HSE06 predicts that MgCAs2 in I-42d has a calculated minimum direct band gap of 0.40 eV and a mass density of 4.47 g/cm3.
r2SCAN+U predicts that monoclinic OsUAgO₆ in No. 4 has a calculated minimum direct band gap of 0.42 eV.
r2SCAN gives tetragonal NbBF₈ in No. 113 a calculated minimum direct band gap of 4.97 eV.
HSEsol predicts that triclinic Sn₂InCsSe₆ in No. 1 has a calculated minimum direct band gap of 2.25 eV and a mass density of 5.00 g/cm3. When Sn2InCsSe6 (trigonal) is measured, the density is 5.02 g/cm³ (X-ray density).
HSE06 predicts that orthorhombic AlNaTe₂ in No. 33 has a calculated minimum direct band gap of 3.21 eV, a calculated fundamental gap including spin–orbit effects of 2.93 eV, a mass density of 3.65 g/cm3 and an energy above the convex hull of competing phases of 9 meV per atom.
HSE06 predicts that O3-potassium chromium disulfide has a calculated minimum direct band gap of 2.88 eV.
r2SCAN gives tetragonal ReNaRb₂O₅ in No. 107 a calculated minimum direct band gap of 2.52 eV.
r2SCAN+rVV10 gives hexagonal MnNi₂S₃ in No. 194 a calculated minimum direct band gap of 0.98 eV.
HSE06 gives rhombohedral PbHfO₃ (lead hafnium oxide) in No. 161 a calculated minimum direct band gap of 4.08 eV. Experimentally, PbHfO3 (perovskite, Pbam) has a band gap of 3.4 eV (optical measurement).
r2SCAN predicts that RbVF6 in Fm-3m has a calculated minimum direct band gap of 3.79 eV.
HSE06 predicts that cubic LuLiK₂F₆ in No. 225 has a calculated minimum direct band gap of 9.01 eV.
HSE06 gives cubic Pt₃Ba₂K₂ in No. 199 a calculated minimum direct band gap of 1.55 eV.